First-principles data

HFeO₂ (P1̄), at 6 gigapascals / PBEsol / average volume per atom: 8 Å^3/atom [experimental value: HFeO2 (Cmc21) at ambient pressure: volume = 9.32 Å³/atom (diffraction)]
rutile HfO2 (P42/mnm), -1.5% biaxial strain in the (001) plane / PBE / lowest q = 0 optical phonon frequency ν_opt (minus sign if imaginary): 94.49 1/cm
Zr₃PbO₄H₆ (Fm3̄m), at 12 gigapascals / PET-MAD-S 1.6 (machine-learned potential) / average volume per atom: 10 Å^3/atom
ordered AlP₀.₂As₀.₈ (I4̄m2) / PBE / formation energy from the elements: -0.5 eV per atom
Co2OS (R-3m), no spin / LDA (remark: doubtful: it includes the strain energy of another functional's geometry) / energy difference ΔE relative to the calculation started from ferromagnetic (FM) order: -2.30 meV per Co atom
CsInCl4 (P42/nmc), at 8 GPa / PBEsol / average volume per atom: 27 Å^3/atom
ordered Mg₀.₅Zn₀.₅O (P4̄m2), at 12 gigapascals / rigid-ion Morse (force field) / average volume per atom: 11 Å^3/atom
Nb₂Ta₂TiN₅ (R3m) / PET-OMAD-S (machine-learned potential) / average volume per atom: 10 Å^3/atom
TiZrSr₂O₆ (Fm3̄m) / PBEsol (remark: without LO-TO splitting) / highest Γ-point phonon frequency: 844 1/cm
wurtzite aluminum nitride (P6₃mc), ε_biax = +1% in the (0001) plane / r²SCAN+D4 / computed lowest direct bandgap: 4.735 eV [experimental value: unstrained AlN (2H, P63mc): band gap = 6.2 eV (direct)]
ordered FeGa₁.₅Al₁.₅ (P2/m) / PET-OMat-S (machine-learned potential) / GH: 71.57 GPa / VRH-averaged elastic modulus E: 176.5 GPa / Poisson's ratio (Hill): 0.233 / aggregate compressional wave velocity VP: 6.259 km/s / speed of sound (shear waves, polycrystal): 3.692 km/s / Debye temperature ΘD from the average sound velocity: 484.5 K
Pt₃FeB₄ (Pm) / PBEsol / N(EF): 0.357 states/eV per atom / spin polarisation of the electronic states near the Fermi level: 0.94 % / maximum local spin moment: 0.766 Bohr magnetons